{"formula": "Ge3H10Cl2N2O4", "sg": "P-1, #2", "xc": "DD-RSH-CAM", "calculated band gap [eV]": 7.67}
{"formula": "YReFe4", "sg": "F-43m, #216", "xc": "DFT (r2SCAN)", "remark": "doubtful: two programs disagree under PBEsol", "density of states within about 0.2 eV of the Fermi level [states/eV per atom]": 0.723, "spin polarisation near the Fermi level [%]": 34.39, "largest spin moment on one atom [μB]": 2.623}
{"formula": "Sc3N", "sg": "R-3c, #167", "case": "on the lattice of Sc3O", "xc": "DFT (r2SCAN)", "remark": "doubtful: the average over energy may be far from the value at the Fermi level itself, and can even change the other way", "density of states within about 0.2 eV of the Fermi level [states/eV per atom]": 1.130}
{"formula": "6H-zinc sulfide", "case": "-3% uniaxial strain along [11-20]", "xc": "DFT (r2SCAN)", "calculated band gap [eV]": 2.65, "observed": "unstrained ZnS (6H, P63mc): band gap = 3.84 eV"}
{"formula": "BaSrCrNbO6", "sg": "F-43m", "case": "spins alternating (111) planes", "xc": "GAM", "magnetic moment [μB/atom]": 0.00}
{"formula": "PdSn4", "sg": "Ccce", "xc": "MS-PBEl", "formation energy [eV/atom]": -0.29, "observed": "formation enthalpy = -135 kJ/mol, or -0.2798 eV/atom"}
{"formula": "C2H5O3Re", "sg": "P21/c, #14", "case": "at 4.5 GPa", "xc": "DFT (LDA)", "calculated band gap [eV]": 3.29}
{"formula": "CsKMgPb", "sg": "Amm2, #38", "xc": "DFT (r2SCAN)", "bulk modulus [GPa]": 11}